Task: estimate the r²SCAN result for orthorhombic Y3LaTe4 [Cmmm].
Answer: lattice constant a 8.861 Å, lattice constant b 12.50 Å and lattice constant c 4.408 Å

Task: estimate the r²SCAN result for monoclinic ordered PbSe0.5Te0.5 [P2/m].
Answer: volume 32.1 Å³ per atom

Task: estimate the HISS result for the (100) surface of Cd5SSe4 [I-4] (14.3 Å film).
Answer: calculated smallest direct gap 1.767 eV

Q: What does GGA-PBEsol give for hexagonal Sc4GeN3 [P63/mmc]?
A: The bulk modulus is 160 GPa.

Q: What does r²SCAN give for rhombohedral Hf2ScLiO6 [R3]?
A: The lattice constant a is 5.337 Å and the lattice constant c is 14.32 Å.

Task: estimate the r²SCAN result for the (001) surface of Sc2TiNbGe2 [P-4m2] (22.0 Å film).
Answer: surface energy 1.01 J/m²

Task: estimate the HSE result for a neutral palladium-on-rhodium antisite defect (Pd_Rh) in tetragonal In2PdRh [P4/mmm] (vs. pure elements, 32 atoms/cell) (remark: doubtful: it includes the strain energy of another functional's geometry).
Answer: defect formation energy 0.03 eV

Task: estimate the r²SCAN result for the (1 0 0) face of tetragonal FeCuSb [P4/nmm] (3.8 Å thick film).
Answer: density of states within about 0.2 eV of the Fermi level 0.512 states/eV per atom, spin polarisation near the Fermi level -22.03 % and largest spin moment on one atom 3.074 μB

Q: What does rev-vdW-DF2 give for a neutral gallium monovacancy (V_Ga) (4-fold site) in tetragonal Ga3ZnRh4La2 [P-4m2] (vs. pure elements, 30 atoms/cell) (remark: doubtful: it includes the strain energy of another functional's geometry)?
A: The defect formation energy is 1.92 eV.

Q: What does mBEEF give for a neutral bismuth monovacancy (V_Bi) (next to 6 Te) in trigonal Bi2Sb4S2Te7 [P3m1] (vs. pure elements, 45 atoms/cell) (remark: doubtful: it includes the strain energy of another functional's geometry)?
A: The defect formation energy is 2.03 eV.

Q: What does SCAN+rVV10 give for a neutral Ca vacancy (13-fold site) in Ca9Bi3N2 [P-3m1] (28-atom cell, from the pure elements) (remark: doubtful: it includes the strain energy of another functional's geometry)?
A: The defect formation energy is 0.72 eV.

In the lab, CoPd (alloy, Fm-3m) shows a saturation moment per atom of 1.165 μB (magnetic induction).
Q: What does r²SCAN give for CoPd [P21/m]?
A: The net moment is 1.17 μB per atom.